Simulation summary

crystal & symmetry & system & theory & result & measured \\
\hline
ordered PtS0.5Se1.5 & Pm & chromium replacing platinum (Cr_Pt) (next to 2 S and 4 Se), 1 in 8 & rev-vdW-DF2 & lattice constant a 5.013 Å; lattice parameter b 3.713 Å; cell length c 6.426 Å; mean distance between the dopant and its 6 nearest neighbours 2.475 Å; change in average atomic volume -0.230 % & - \\
LaZnSbO & P4/nmm & - & r2SCAN & lattice constant a 4.227 Å; cell length c 9.600 Å; D_calc 6.624 g/cm³; average nearest-neighbor distance ⟨dNN⟩ 2.563 Å; minimum interatomic distance 2.408 Å & a = 4.226, c = 9.538 Å (powder, 293 K, X-ray diffraction) \\
WS2 & - & selenium replacing sulfur (Se_S) in a sheet, 1 in 24 & PBE & lattice constant a 3.191 Å; geometric thickness (center to center of the outermost atoms) 3.337 Å; mean distance between the dopant and its 3 nearest neighbours 2.548 Å; change in the in-plane area per atom 0.311 % & - \\
SnPtS2Se2 & C2/m & - & PBE+D3(BJ) & lattice constant a 12.87 Å; lattice parameter b 3.684 Å; cell length c 6.381 Å; D_calc 6.619 g/cm³; average nearest-neighbor distance ⟨dNN⟩ 2.486 Å; conventional unit cell angle β 117.2 ° & - \\
TiMoTe4 & P-6m2 & Bi substituting for Mo, 1 in 4 & rev-vdW-DF2 & lattice constant a 3.734 Å; cell length c 13.57 Å; mean distance between the dopant and its 6 nearest neighbours 3.032 Å; change in average atomic volume 4.673 % & - \\
Cs2TiPS & P2/m & Ge substituting for P, 1 in 5 & PBE & lattice constant a 3.565 Å; lattice parameter b 11.84 Å; cell length c 3.764 Å; mean distance between the dopant and its 4 nearest neighbours 2.693 Å; change in average atomic volume 1.049 % & - \\
LaMn2Si2 & I4/mmm & - & PBE & lattice constant a 4.009 Å; cell length c 10.65 Å & a = 4.108, c = 10.685 Å (diffraction) \\
NaCuHf2Se5 & Cmcm & - & PBE & lattice constant a 3.814 Å; lattice parameter b 14.09 Å; cell length c 16.37 Å; D_calc 6.333 g/cm³; average nearest-neighbor distance ⟨dNN⟩ 2.629 Å; avg. distance from Na to its 6 NNs 3.136 Å & a = 3.782, b = 13.566, c = 16.207 Å (diffraction, on the paper's own axes) \\
InGa3N4 & Amm2 & under -0.5% of biaxial strain in the (010) plane ({110} on the underlying cubic axes) & PBE & lattice constant a 3.285 Å; lattice parameter b 6.641 Å; cell length c 9.334 Å & - \\
Hf3CN2 & I4/mmm & - & PBE & lattice constant a 3.227 Å; cell length c 13.79 Å & - \\
ordered InSe0.75S0.25 & Cm & - & r2SCAN+D3(BJ) & lattice constant a 16.91 Å; lattice parameter b 3.985 Å; cell length c 6.898 Å; D_calc 5.253 g/cm³; average nearest-neighbor distance ⟨dNN⟩ 2.600 Å; conventional unit cell angle β 97.77 ° & - \\
zinc-blende AlAs & - & silicon replacing aluminum (Si_Al), 1 in 16 & r2SCAN & lattice constant a 5.666 Å; mean distance between the dopant and its 4 nearest neighbours 2.413 Å; change in average atomic volume -0.550 % & - \\